How well do first-principles methods describe quaternary Heusler MnFeCoGa (F-43m)?

Lattice constant a: lab: 5.81 Å (powder XRD) | calculated: r2SCAN 5.775 Å
Net moment: lab: 0.8025 μB (saturation moment per atom, 5 K, SQUID magnetometry); 0.8 μB (saturation moment per atom, 5 K, SQUID magnetometry) | calculated: PBEsol+SOC 0.761 μB/atom; r2SCAN 0 μB/atom; OFR2 1.209 μB/atom; PBEsol 0.762 μB/atom; LAK 1.821 μB/atom; WC 0.762 μB/atom; LDA 0.765 μB/atom